Crystal, Symmetry, Case, Method, Remark, Result, experiment
6R-TaSe2, R3m, "Gd substituting for Ta (site 2 of 2), 1 in 8", mBEEF, -, density of states N(E) averaged over approximately E_F ± 0.4 eV 0.433 states/eV per atom; spin polarization near E_F 10.43 %; cell spin magnetic moment 7.287 μB; maximum local spin moment 6.886 μB, -
Ba₃Mg₄La, No. 123, "Zr_La, on 1 of 4 sublattice sites", DFT (r2SCAN), -, density of states N(E) averaged over approximately E_F ± 0.4 eV 0.938 states/eV per atom, -
NaTl₂CrCl₆, No. 164, -, DFT (r2SCAN), -, E_f -1.53 eV atom⁻¹, -
copper germanium selenide (Cu₂GeSe₃), No. 8, -, DFT (r2SCAN), -, density of states N(E) averaged over approximately E_F ± 0.4 eV 0.175 states/eV per atom, -
Pt₂Ni₃CuAl₆, No. 38, "Fe_Pt (next to 8 Al, 1 Cu, 1 Ni and 4 Pt), on 1 of 4 sublattice sites", hybrid DFT (HSE06), -, density of states N(E) averaged over approximately E_F ± 0.4 eV 0.242 states/eV per atom; spin polarization near E_F -2.82 %; cell spin magnetic moment 1.448 μB; maximum local spin moment 2.008 μB, -
HRhS₂, No. 31, -, DFT-LDA, -, effective mass of electrons 0.28 m0, -
thortveitite-type cobalt pyroarsenate, -, -, DFT (PBEsol), doubtful: it relaxed to a cell whose proportions differ from the given one's by over 8%, atomic volume 11.6 Å³/atom, "Co2As2O7 (P-1): volume = 11.81 Å³/atom (295 K, diffraction)"
LiSeAsS, No. 8, "Si_As, dopant: Si, 25%", DFT (r2SCAN), -, cell length a 5.523 Å; b 5.232 Å; unit-cell parameter c 5.734 Å; average distance from the impurity site to its closest neighbour 2.075 Å; atomic volume change ΔΩ/Ω_0 0.384 %, -
MnGa₂S₂Se₂, No. 5, "Zn_Ga (site 1 of 2), on 1 of 10 sublattice sites", DFT (r2SCAN), -, cell length a 7.804 Å; b 10.57 Å; unit-cell parameter c 5.502 Å; mean distance between the dopant and its 4 nearest neighbours 2.390 Å; atomic volume change ΔΩ/Ω_0 -0.504 %, -
V2MoRu3, P4/mmm, "(110) surface, 8.2 Å film", DFT (r2SCAN), -, E_vac − E_F 4.67 eV, -
Ni₆AuZn₅, No. 10, "Au_Ni[0] (next to 2 Au, 4 Ni and 6 Zn), 24-atom supercell, elemental reference states", DFT (PBEsol), -, formation energy E_f 0.53 eV, -
CoSn₄, No. 125, -, hybrid DFT (HSE06), -, calculated bandgap energy 0.00 eV, -
Mn₂TiS₄, No. 8, -, GAM, doubtful: it includes the strain energy of another functional's geometry, E_f -0.33 eV atom⁻¹, -
ScPdP, P-62m, "(10-10) surface, 11.3 Å film", HISS, -, calculated bandgap energy 0.00 eV, -
CaB₂N₄H₁₆, No. 12, "Nᵢ[0], supercell size: 69 atoms", rVV10, -, max. displacement of host atoms 1.471 Å, -
FeNiAl₂, No. 123, -, vdW-DF-cx, -, density of states N(E) averaged over approximately E_F ± 0.4 eV 0.637 states/eV per atom, -
Ca₂Au₆Sb, No. 164, "(10-10) slab, 22.0 Å thick", DFT (r2SCAN), -, mean nearest-neighbor separation 2.828 Å; extent of the slab's atomic coordinates along the surface normal 20.62 Å; minimum nearest-neighbour distance 2.658 Å, -
TiMoSe₄, No. 8, "sheet, thickness of 2 layers", HSE06+D3(BJ), -, density of states N(E) averaged over approximately E_F ± 0.2 eV 0.296 states/eV per atom, -
Ra2TeF2, I4/mmm, "Sb substituting for Te, 1 in 5", DFT (r2SCAN), -, calculated widest band gap in the vicinity of the Fermi level 2.179 eV, -
La2Pd6B, P-3m1, "(0001) surface, 21.2 Å film", SevenNet-0 (machine-learned potential), -, E_surf 0.63 J/m^2, -
In4AlAs5, I-4, "(100) surface, 4.7 Å film", BEEF-vdW, doubtful, E_vac − E_F 4.47 eV, -
2H-tantalum disulfide, -, "Zr_Ta, on 1 of 8 sublattice sites", DFT-LDA, "doubtful: the cells may differ in a second way, such as a distortion that only some of them made, so their differences needn't come from the stated change", density of states N(E) averaged over approximately E_F ± 0.4 eV 0.609 states/eV per atom, -
vanadium monoboride (VB), No. 62, -, SevenNet-0 (machine-learned potential), -, E_f -0.86 eV atom⁻¹, VB (Cmcm): formation enthalpy = -138.49 kJ/mol (298 K)
AgMnInTe₃, No. 1, -, TASK, -, maximum local spin moment 4.502 μB, -
CdCl2-type nickel dioxide, -, "sheet, thickness of 4 layers", LAK, -, calculated bandgap energy 1.73 eV, -
Sr₃LaIn₄, No. 123, -, DFT (r2SCAN), -, density of states N(E) averaged over approximately E_F ± 0.4 eV 0.541 states/eV per atom, -
BaCa₃Pd₂O₆, No. 5, -, vdW-DF-cx, -, directional harmonic mean hole mass ⟨1/m_h*⟩⁻¹ 1.881 m0, -
BaYPt₂P₂, No. 164, "(11-20) slab, 10.3 Å thick", hybrid DFT (HSE06), doubtful: it includes the strain energy of another functional's geometry, E_surf 1.16 J/m^2, -
InGa2AsSb2, Imm2, "(010) surface, 12.9 Å film", DFT (r2SCAN), -, calculated bandgap energy 0.85 eV, -
Ti₂NbAl₃, No. 65, "Al_Nb[0], 36-atom supercell, elemental reference states", DFT (r2SCAN), -, formation energy E_f 0.21 eV, -
NbSiC2, Pmn21, "(100) surface, 4.8 Å film", DFT (r2SCAN), -, E_vac − E_F 4.34 eV, -
Y₈CuSe₇, No. 139, "P_Se (site 2 of 2), on 1 of 14 sublattice sites", DFT (PBEsol), -, density of states N(E) averaged over approximately E_F ± 0.4 eV 0.465 states/eV per atom, -